Calculated properties

DFT (PBEsol) gives Rb4Sb3Br3 (Cm, no. 8) a calculated bandgap of 0.00 eV.

DFT (PBEsol) gives Cd3Pb (R-3m, no. 166) a calculated bandgap of 0.00 eV.

DFT (PBEsol) gives ScInN2 (C2/m, no. 12) a calculated bandgap of 1.62 eV.

HSE06@PBE gives InGa2BN4 (Cm) (at 10 GPa) a calculated bandgap of 2.45 eV.

GW (G₀W₀@PBE) gives galena (lead monosulfide) (Fm-3m, no. 225) (+3.6% shear strain between [001] and [110]) a calculated bandgap of 0.54 eV. When unstrained PbS (NaCl type, Fm-3m) is measured, the band gap is 0.42 eV.

GW (G₀W₀@PBE) predicts that cubic rubidium trifluorocadmate (on the lattice of CsCdF3) has a calculated bandgap of 6.13 eV.

GW (G₀W₀@PBE) predicts that TlGaSSe (P3m1, no. 156) (+2.25% biaxial strain in the (0001) plane) (remark: doubtful: the step to a band edge, which was taken from another method's bands, may not hold here) has a calculated bandgap of 0.00 eV.

PBE+D3(BJ) gives MoWS4 (P-6m2, no. 187) (-1% biaxial strain in the (0001) plane) a calculated bandgap of 0.84 eV. Experiment gives unstrained MoWS4 (alloy, P63/mmc) a band gap of 1.4 eV (photoluminescence at ambient conditions).

HSE06@PBE gives GaAl2Sb3 (Imm2, no. 44) (-2% uniaxial strain along [010]) a calculated bandgap of 1.11 eV.

HSE06@PBE gives MgSn2GeO4 (Cm, no. 8) a calculated bandgap of 2.40 eV.

DFT-LDA gives GeSi2O6 (C222, no. 21) a calculated bandgap of 4.60 eV.

HSE06@PBE gives WMoTe4 (P-6m2, no. 187) (-1% biaxial strain in the (0001) plane) a calculated bandgap of 1.08 eV.

DFT-LDA predicts that HgAsNI2 (Amm2, no. 38) has a calculated bandgap of 1.06 eV.

HSE06@PBE gives SnGe3Si2N8 (Pm) (+0.8% biaxial strain in the (001) plane) a calculated bandgap of 3.54 eV.

HSE06@PBE gives Ga2AlPAs2 (Imm2, no. 44) (+1.2% uniaxial strain along [001]) a calculated bandgap of 1.76 eV.

LDA (VWN) gives Pb2Bi2Se5 (P-3m1) (+1% biaxial strain in the (0001) plane) a calculated bandgap of 0.25 eV.

HSE06 hybrid DFT gives lanthanum scandium oxide (P3m1, no. 156) a calculated bandgap of 5.09 eV. In the lab, LaScO3 (Pnma) shows a band gap of 6.0 eV (onset of optical conductivity).

r2SCAN+D3(BJ) predicts that arsenic sulfoiodide (Pnma, no. 62) (-1% biaxial strain in the (001) plane) has a calculated bandgap of 1.54 eV.

HSE06@PBE gives corundum-type diindium trisulfide a calculated bandgap of 1.08 eV. In experiments on In2S3 (beta, tetragonal, I41/amd), the band gap is 2.0 eV (single crystal, optical absorption).

WC predicts that cubic strontium zirconium trioxide has a calculated bandgap of 3.32 eV.

DFT-LDA predicts that Li2VSe2 (P-4m2, no. 115) (+6.75% shear strain between [001] and [100]) has a calculated bandgap of 0.00 eV.

HSE06@PBE predicts that In5Al3N8 (C2/m) (-0.5% biaxial strain in the (010) plane) has a calculated bandgap of 2.23 eV.

GW (G₀W₀@PBE) gives WSeTe (P-3m1, no. 164) (+2% biaxial strain in the (0001) plane) a calculated bandgap of 0.88 eV.

r2SCAN+rVV10 gives Cu3Au-type PtNi3 a calculated bandgap of 0.00 eV.